Calculated properties

According to DFT-PBEsol, YH$_{2}$F (space group P4/mmm, no. 123) has a VRH shear modulus G of 20.09 GPa, an E$_{Hill}$ of 52.82 GPa, a C$_{11}$ of 99.73 GPa, a C$_{12}$ of 3.62 GPa and a C$_{13}$ of 6.33 GPa. According to DFT (LDA), GaS (space group P-6m2) (-1.5% biaxial strain in the (0001) plane) has a mean atomic volume of 20.3 A^3/atom. Measurements on unstrained GaS (P63/mmc) find a volume of 21.57 Å³/atom (diffraction). According to DFT-PBEsol, MoW$_{3}$O$_{12}$ (space group Pmm2, no. 25) (remark: without LO-TO splitting) has an ω$_{max}$(Γ) of 1027 cm⁻¹. According to PBE+U, V$_{2}$AgLiO$_{6}$ (space group C2/c, no. 15) has a unit-cell edge length a of 10.59 Å, a unit-cell parameter b of 10.41 Å, a c-axis lattice parameter of 5.851 Å and a conventional-cell β of 114.0 °. According to DFT-PBE, Zn$_{2}$SeTe (space group P3m1, no. 156) (+0.75% biaxial strain in the (11-20) plane) has a mean atomic volume of 26.8 A^3/atom. According to DFT-PBEsol, BaSc2ZrO6 (space group P4/mmm) has a mean atomic volume of 12.7 A^3/atom. According to DFT-PBE, Sn2ScIn (space group Fm-3m) has a mass density of 6.375 g/cm3, a mean nearest-neighbour distance of 3.227 Å, a unit-cell edge length a of 7.452 Å and an avg. NN distance at the Sc site (8 neighbors) of 3.227 Å. According to DFT (LDA), CuSnAl2S5 (space group P3m1) (on the lattice of CuGeAl2S5) has an electronic density of states near the Fermi level (within about 0.2 eV) of 0.316 states/eV per atom. At the PBE+U level, KYSi2O6 (space group I-42m) shows a m$_{e}$* of 0.48 mₑ. According to DFT-PBEsol, an isolated sheet of SnSSe (remark: doubtful) has an E$_{vac}$ − E$_{VBM}$ of 6.31 eV. At the HSE06@PBE level, Mg$_{3}$Se$_{2}$S (space group Cmc2$_{1}$, no. 36) (+1% biaxial strain in the (010) plane) shows a computed minimum direct energy gap of 3.795 eV. According to SevenNet-0 (machine-learned potential), ZnMgSe$_{2}$ (space group Cm, no. 8) has a compression modulus of 50 GPa. According to rVV10, Ga$_{3}$Ge$_{2}$ (space group R-3m, no. 166) has a mass density of 5.809 g/cm3, a mean nearest-neighbour distance of 3.040 Å, a unit-cell edge length a of 3.040 Å, a c-axis lattice parameter of 37.97 Å and an avg. NN distance at the Ga site (12 neighbors) of 3.063 Å. At the DFT (LDA) level, RuPbO$_{3}$ (space group Pm-3m, no. 221) (remark: doubtful) shows a net magnetization of 0.23 μB per atom. At the CHGNet 0.3.0 (machine-learned potential) level, Ba2SnPbO6 (space group Fm-3m) (-0.8% biaxial strain in the (110) plane) shows a strain energy of 1.122 meV atom⁻¹ and an average in-plane stress (tensile positive) of -1.443 GPa. According to DFT-PBE, CoNd3Na3P4 (space group #186) has a mean atomic volume of 22.6 A^3/atom.